Calculated properties

Calculations on BiAg₅Ba₂Se₅S [Cm] with r2SCAN (remark: without LO-TO splitting) yield an ω_max(Γ) of 230 1/cm. Calculations on Mn₃Ti₂Lu [P4/mmm] with r2SCAN (remark: doubtful) yield a lowest Γ-point phonon frequency excluding acoustic modes (imaginary reported as negative) of 64.62 1/cm. Calculations on Ca₂SrTe₃ [P3̄m1] with HSE06+BSE yield a real part of the complex refractive index at 589 nm with excitonic effects of 2.828. Calculations on RuMoTaTi [P4mm] with PBEsol yield a directionally averaged resistivity–mean free path product of 8.241 10⁻¹⁶ Ω m², a basal-plane ρλ of 7.488 10⁻¹⁶ Ω m², a ρλ figure of merit for c-axis transport of 10.32 10⁻¹⁶ Ω m², a Poisson's ratio (Voigt–Reuss–Hill average) of 0.330, a polycrystalline P-wave velocity of 5.521 km s⁻¹ and a polycrystalline transverse sound velocity of 2.779 km s⁻¹. Calculations on KICl₂ [R3̄m] with HSE03 yield an atomic volume of 33.8 Å³ per atom. Measurements on KICl2 (P21/c) find a volume of 33.47 Å³/atom (diffraction). With PBEsol, we obtain for InMoO4F [C2/m] (at 3 GPa) a lowest Γ-point phonon frequency excluding acoustic modes (imaginary reported as negative) of 16.29 1/cm, a ⟨ε∞⟩ of 3.444 and a polarization-averaged long-wavelength refractive index of 1.856. Calculations on Ba₄N₂HI [R3̄m] with HSE06 yield a CBM effective mass of 0.74 mₑ. Calculations on Pb2Hg2SeTe3 [R-3m] with LDA (remark: doubtful: it includes the strain energy of another functional's geometry) yield an E_f of -0.17 eV per atom. With LDA, we obtain for Al₂Se₂Te [I4₁md] (-4.5% uniaxial strain along [100]) a calculated Eg^dir of 2.208 eV. Calculations on Al₅As₄Sb [R3m] with PBEsol yield a harmonic mean of the directional hole effective masses of 0.269 mₑ, a Hill shear modulus of 36.68 GPa, an aggregate Young's modulus Y (VRH) of 93.11 GPa, a second-order elastic constant C11 of 122.5 GPa and a second-order elastic constant C12 of 42.20 GPa. Calculations on GaIn₄P₅ [R3m] with PET-MAD-S 1.6 (machine-learned potential) yield a Hill shear modulus of 32.90 GPa, an aggregate Young's modulus Y (VRH) of 84.73 GPa, a second-order elastic constant C11 of 116.1 GPa, a second-order elastic constant C12 of 44.23 GPa, a second-order elastic constant C13 of 36.91 GPa and a second-order elastic constant C33 of 131.2 GPa. With PBEsol, we obtain for GaAuHf [F4̄3m] an E_f of -0.53 eV per atom. With PBEsol, we obtain for WCrV [Fmm2] a mean density of states in a window of roughly ±0.4 eV centred on EF of 0.575 states/eV per atom, a highest Γ-point phonon frequency of the simulation cell of 338.7 1/cm and a ΔH_mix relative to V₂W (I4/mmm) and Cr₂W (I4/mmm) of -71.55 meV per atom. Calculations on Li3ClI2 [Imm2] (+0.75% biaxial strain in the (001) plane) with r2SCAN (remark: without LO-TO splitting) yield an ω_max(Γ) of 352 1/cm. Calculations on BiAg₃S₄ [I4̄2m] with r2SCAN yield a lowest Γ-point phonon frequency excluding acoustic modes (imaginary reported as negative) of 31.94 1/cm. With HSE06, we obtain for Ni₂W [P6/mmm] a mean density of states in a window of roughly ±0.2 eV centred on EF of 0.442 states/eV per atom and an average Fermi velocity of 7.563 10⁵ m/s.